crystal & symmetry & case & theory & remark & result & expt. \\
\hline
Li$_{2}$BaGaAlO$_{2}$N$_{2}$ & #10 & - & LDA & - & volume 11.6 Å³ per atom & - \\
Er2O2(SO4) & C2/c & (310) surface & r²SCAN & - & surface energy 0.75 J/m² & - \\
Sc$_{2}$OS (10$\bar{1}$3) surface & #194 & - & r2SCAN+rVV10 & - & surface energy 1.28 J/m² & - \\
LaBi$_{2}$Te$_{4}$I (11$\bar{2}$0) surface & #156 & - & r2SCAN+rVV10 & - & surface energy 0.56 J/m² & - \\
Co$_{4}$PtGa$_{5}$ & #166 & - & r²SCAN & - & largest atomic moment 1.28 μB; magnetisation 0.00 T; size of the spin polarisation at Fermi level 0.00 %; lead of parallel spins over the best other order -28 meV per magnetic atom & - \\
LiCuMn$_{5}$Te$_{8}$ & #111 & - & r²SCAN & - & energy of formation -0.41 eV per atom & - \\
AgRh$_{3}$As$_{2}$Se$_{6}$ & #1 & - & r2SCAN+rVV10 & - & net moment 0.00 μB per atom & - \\
TaFe$_{2}$Ru$_{9}$Ga$_{2}$Al$_{4}$ & #12 & double counting: fixed, bands: r2scan, kelvin: 600 & r2SCAN+DMFT at 600 K with a fixed double counting & sensitive to the assumed scattering & paramagnet's power factor at 600 K by DMFT 11.0 μW/(cm K²) & - \\
HfSnO$_{4}$ & #65 & temperature: 300, grain: 20 & Boltzmann equation in the hybrid HSE06 & - & mean lattice thermal conductivity at 300 K by the Boltzmann equation in HSE06 33.77 W/(m K); lattice thermal conductivity in its worst direction at 300 K by the Boltzmann equation in HSE06 25.05 W/(m K); ratio of the best direction's lattice thermal conductivity to the worst's at 300 K by the Boltzmann equation in HSE06 1.93; mean width of the phonons, as a share of their frequency, at 300 K by the Boltzmann equation in HSE06 1.03 %; share of the lattice thermal conductivity that is tunnelling between modes at 300 K by the Boltzmann equation in HSE06 1.02 %; mean lattice thermal conductivity in HSE06 at 300 K in grains of 20 nm 9.6 W/(m K) & - \\
BaPbTi$_{2}$O$_{6}$ & #107 & - & r²SCAN & - & density 6.83 g/cm³; energy above competing phases 4 meV/atom; cohesive energy 6.08 eV/atom & - \\
CrAlB & Cmcm & spin-orbit: if heavy & r2SCAN with the coupling to phonons & - & Sommerfeld coefficient γ in r2SCAN, with any correction for spin-orbit coupling 2.35 mJ/(mol K²) & - \\
TiVC$_{2}$ & #141 & spin-orbit: if heavy & r2SCAN with the coupling to phonons & - & Sommerfeld coefficient γ in r2SCAN, with any correction for spin-orbit coupling 4.50 mJ/(mol K²) & - \\
YHfTaO$_{6}$ (10$\bar{1}$2) surface & #149 & - & r²SCAN & - & surface energy 1.20 J/m² & - \\
Sc$_{3}$AlO$_{6}$ & #148 & - & r²SCAN & - & net moment 0.00 μB per atom & - \\
TiS & #109 & - & r²SCAN & - & density 4.48 g/cm³; energy above competing phases 9 meV/atom; cohesive energy 5.46 eV/atom; states at Fermi level 0.05 per eV per atom & TiS (P63/mmc): density = 4.57 g/cm³ (x-ray) \\
TiCu$_{3}$Au & #8 & - & LDA & - & density 11.24 g/cm³; energy above competing phases 22 meV/atom; states at Fermi level 0.42 per eV per atom & - \\
BP (11$\bar{2}$0) surface & #160 & - & r2SCAN+rVV10 & - & ionization potential 5.62 eV & - \\
ZnAlSbTe & #160 & - & HSE & - & calculated band gap 2.00 eV & - \\
ZrGeSi (041) surface & #63 & - & r²SCAN & - & surface energy 1.43 J/m² & - \\
Zr$_{2}$AlN MAX phase & - & spin-orbit: if heavy & r²SCAN & - & phonon-limited resistivity at 300 K along the best direction 22.50 μΩ cm; ratio of the highest to the lowest resistivity by direction 1.34; phonon-limited resistivity at 77 K by Ziman's formula in r2SCAN, with any correction for spin-orbit coupling 2.69 μΩ cm; rise of the phonon-limited resistivity with temperature at 300 K in r2SCAN, with any correction for spin-orbit coupling 0.401 % per K; Drude lifetime of the electrons at 300 K in r2SCAN, with any correction for spin-orbit coupling 11.9 fs; plasma energy in r2SCAN, with any correction for spin-orbit coupling 4.08 eV & - \\
BeWN2 & R3m & - & r²SCAN & - & density 10.34 g/cm³; energy above competing phases -89 meV/atom; cohesive energy 6.25 eV/atom & - \\
In$_{6}$Ga$_{2}$SeS$_{7}$ & #6 & - & r²SCAN & - & electronic permittivity by r2SCAN 8.34 & - \\
HgAlSbTe & #25 & - & r²SCAN & - & volume 32.3 Å³ per atom & - \\
PbTiO3 & R3m & - & r2SCANh & without LO-TO splitting & top optical phonon 595 cm⁻¹ & PbTiO3 (tetragonal perovskite, P4mm): highest zone-centre phonon = 626.8 cm⁻¹ (ceramic, 300 K, unpolarised Raman) \\